First-principles data

monoclinic Ag4PbGeSe2Te4 [Cm, No. 8] by HSE06 -> calculated electronic band gap 0.00 eV
rhombohedral CSi5 [R32, No. 155], (0001) biaxial strain, ε = -0.5% by HSE06 -> calculated electronic band gap 0.78 eV
triclinic C6H4ClAs3 [P-1, No. 2] by HSE06+D3(BJ) -> calculated electronic band gap 1.40 eV
ZrNbGe [I4/mmm] by r²SCAN -> calculated electronic band gap 0.00 eV
4H-SnS2 [P63mc, No. 186], P = 4 GPa by DD-RSH-CAM -> calculated electronic band gap 1.86 eV; vs lab value: SnS2 (4-layer polytype, P63mc) at ambient pressure: band gap = 2.22 eV (optical absorption)
In7P2As4Sb [R3m], at 4 GPa by r²SCAN -> calculated electronic band gap 0.00 eV
WNi7 [I4/mmm], on the lattice of WPd7 by r²SCAN -> calculated electronic band gap 0.00 eV
monoclinic MgAgAlSe3 [Cm, No. 8], -3% axial strain in the [010] direction by MS0 -> calculated electronic band gap 1.40 eV
rhombohedral Sn4S6SeTe [R3m, No. 160], under +1.8% shear between [11-20] and [0001] by HSE06 -> calculated electronic band gap 1.03 eV
BaPbIn4O8 [Pm] by DD-PBE0 -> calculated electronic band gap 4.00 eV
tetragonal BaTiPb2O6 [P4mm, No. 99] by HSEsol -> calculated electronic band gap 1.38 eV
hexagonal CsEuTe2 [P63/mmc, No. 194], -2.4% axial strain in the [0001] direction by r²SCAN -> calculated electronic band gap 0.00 eV
Cs6OS2 [P-3m1], at 0.5 GPa by r²SCAN -> calculated electronic band gap 2.53 eV
trigonal KMnVF6 [P312, No. 149], (0001) biaxial strain, ε = -3% by HSE06 -> calculated electronic band gap 3.57 eV
NiPd2Fe [P4/mmm], +2% biaxial strain in the (001) plane, other dimensions held by HSE03 -> calculated electronic band gap 0.00 eV
monoclinic HfTi2S6 [C2/m, No. 12] by HSE06+D3(BJ) -> calculated electronic band gap 0.98 eV